DFT results

Compound & Symmetry & Case & Theory & Remark & Result & observed \\
\hline
trigonal TaMoSTe$_{3}$ & #156 & uniaxially strained by -3.6% along [1-100] & PBE & - & electronic density of states near the Fermi level (within about 0.2 eV) 0.607 states/eV per atom & - \\
trigonal NiBr$_{2}$ & #164 & initially octahedrally coordinated, 1T & rev-vdW-DF2 & - & cell volume per atom 23.1 Å3/atom & NiBr2 (R-3m): volume 24.21 Å³/atom (diffraction) \\
monoclinic TiSiC$_{2}$ & #6 & - & PBE & - & direction-averaged hole mass m$_{h}$ (harmonic mean) 2.447 m_e & - \\
tetragonal Pb$_{3}$STe$_{2}$ & #139 & uniaxially strained by -1.2% along [001] & PBE & - & energy relative to the unstrained structure 1.669 meV atom⁻¹; σ$_{uniaxial}$ (tensile > 0) -1.377 GPa & - \\
Li3Cd & Fm-3m & -0.75% uniaxial strain along [111] & PET-OMAD-S (machine-learned potential) & - & cell volume per atom 17.6 Å3/atom & - \\
GeBi3SbTe7 & P3m1 & -2.4% uniaxial strain along [11-20] & rev-vdW-DF2 & - & average strain perpendicular to the loading direction 0.780 % & - \\
orthorhombic SbNbO$_{4}$ & #65 & - & PBEsol & - & cell volume per atom 13.2 Å3/atom & SbNbO4 (Pna21): volume 13.47 Å³/atom (diffraction) \\
trigonal GaAlNAs & #156 & biaxial ε$_{∥}$ = +2%, (0001) plane & PBEsol & - & cell volume per atom 16.9 Å3/atom & - \\
rhombohedral YAl$_{4}$N$_{5}$ & #166 & - & PBE & doubtful: it includes the strain energy of another functional's geometry & E$_{form}$ -1.15 eV/atom & - \\
anti-NiAs-type NbN & - & - & LAK & - & electronic density of states near the Fermi level (within about 0.2 eV) 0.164 states/eV per atom; mean magnitude of the group velocity on the Fermi surface 4.259 10⁵ m/s & - \\
tetragonal MnCoNi$_{6}$ & #123 & uniaxially strained by -1% along [001] & PBEsol & - & average strain perpendicular to the loading direction 0.380 % & - \\
trigonal ordered Ge$_{0.75}$Si$_{0.25}$ & #156 & uniaxially strained by -1.2% along [1-100] & GFN1-xTB (tight binding) & - & energy relative to the unstrained structure 1.128 meV atom⁻¹; σ$_{uniaxial}$ (tensile > 0) -1.255 GPa & - \\
tetragonal Y$_{2}$Ti$_{2}$O$_{3}$S$_{3}$ & #115 & - & CHGNet 0.3.0 (machine-learned potential) & - & cell volume per atom 17.9 Å3/atom & - \\
4H-SnS$_{2}$ & - & +1.6% (0001) biaxial strain, out-of-plane dimension fixed & r2SCAN+D3(BJ) & - & calculated smallest direct gap 1.723 eV & unstrained SnS2 (CdI2 type (C6), P-3m1): smallest direct gap 2.88 eV (direct transition, optical absorption) \\
tetragonal SrAg$_{2}$Si$_{2}$ & #139 & - & PBEsol & without LO-TO splitting & maximum zone-center phonon frequency (no LO-TO splitting) 406 cm⁻¹ & - \\
InN & - & - & r2SCAN & - & B$_{0}$ 140 GPa & bulk modulus 126 GPa (powder) \\
Hf2V2WMo & C2/m & - & SevenNet-0 (machine-learned potential) & without LO-TO splitting & maximum zone-center phonon frequency (no LO-TO splitting) 189 cm⁻¹ & - \\
tetragonal Li$_{2}$CdSiSe$_{4}$ & #82 & biaxial ε$_{∥}$ = +2.4%, (001) plane & PBEsol & - & cell volume per atom 24.3 Å3/atom & - \\
GeBi$_{2}$Te$_{4}$ & - & 2D slab & PBEsol & - & average in-plane Young's modulus of the sheet 81.24 N/m; direction-averaged hole mass m$_{h}$ (harmonic mean) 0.567 m_e & - \\
trigonal SnSi$_{5}$C$_{6}$ & #156 & - & PBEsol & - & direction-averaged hole mass m$_{h}$ (harmonic mean) 0.611 m_e & - \\
hexagonal GeTiO$_{4}$ & #173 & same cell size and shape as GeSiO$_{4}$ & PBEsol & - & mean nearest-neighbor separation 1.725 Å; mean Ti-site bond distance (CN = 4) 1.782 Å & - \\
NbOsCo3Cu3 & P-4m2 & - & SevenNet-l3i5 (machine-learned potential) & - & E$_{form}$ 0.21 eV/atom & - \\
monoclinic Fe$_{2}$Co$_{2}$PdNi & #8 & - & LDA & - & cell volume per atom 11.1 Å3/atom & - \\
CoNi5O6 & P-3m1 & - & rigid-ion Morse (force field) & - & lowest zone-centre optic mode frequency (negative when imaginary) 86.67 cm⁻¹ & - \\
monoclinic SnCdSi$_{2}$O$_{6}$ & #15 & - & r2SCAN & - & E$_{form}$ -2.33 eV/atom & - \\
MnP-type FeP & #62 & applied [010]–[001] shear of +2.25% & PBEsol & - & calculated energy gap 0.00 eV & - \\
rhombohedral ordered Hg$_{0.5}$Zn$_{0.5}$S & #160 & 2 GPa & Stillinger-Weber (force field) & - & lowest zone-centre optic mode frequency (negative when imaginary) 81.04 cm⁻¹ & - \\
hexagonal ReSSe & #187 & - & revPBE & - & electronic density of states near the Fermi level (within about 0.2 eV) 0.869 states/eV per atom & - \\
tetragonal ordered Sc$_{0.5}$In$_{0.5}$N & #123 & - & PBEsol & - & C$_{33}$ 310.5 GPa; C$_{44}$ 129.1 GPa & - \\
rhombohedral NaNbN$_{2}$ & #166 & biaxial ε$_{∥}$ = +3%, (0001) plane & PBEsol & - & calculated smallest direct gap 1.204 eV & - \\
zinc-blende Si$_{0.5}$Ge$_{0.5}$ & #216 & - & vdW-DF-cx & - & B$_{0}$ 74 GPa & - \\
tetragonal SnBi & #119 & +3.6% (100) biaxial strain, out-of-plane dimension fixed & r2SCAN & without LO-TO splitting & maximum zone-center phonon frequency (no LO-TO splitting) 70 cm⁻¹ & - \\